DFT results

Formula & Space group & System & experiment & Functional & Remark & Maximum zone-center phonon frequency (no LO-TO splitting) [cm^-1] \\
\hline
full-Heusler Co$_2$MnSi & - & - & - & PET-OMat-S (machine-learned potential) & without LO-TO splitting & 305 \\
tetragonal ordered Sc$_{0.5}$In$_{0.5}$N & P4/mmm, no. 123 & +1% axial strain along [001] at fixed cross-section & - & PET-MAD-S 1.6 (machine-learned potential) & without LO-TO splitting & 499 \\
tetragonal Ti$_2$CN & P4/mmm, no. 123 & +1.6% axial strain in the [100] direction & - & PBEsol & without LO-TO splitting & 617 \\
rhombohedral TaCuAl$_{10}$ & R$\bar{3}$, no. 148 & - & - & PET-OMat-S (machine-learned potential) & without LO-TO splitting & 357 \\
anatase HfO2 & I41/amd & +0.5% biaxial strain in the (001) plane & unstrained HfO2 (P21/c): highest zone-centre phonon 773 cm⁻¹ (Raman scattering) & PBEsol & without LO-TO splitting & 644 \\
KBaF3 & Pm-3m & - & - & PET-MAD-S 1.6 (machine-learned potential) & without LO-TO splitting & 484 \\
tetragonal Li$_2$MnCoP$_2$ & P$\bar{4}$m2, no. 115 & - & - & MACE-MPA-0 (machine-learned potential) & without LO-TO splitting & 357 \\
rhombohedral PbZnSe$_2$ & R$\bar{3}$m, no. 166 & - & - & LDA & without LO-TO splitting & 166 \\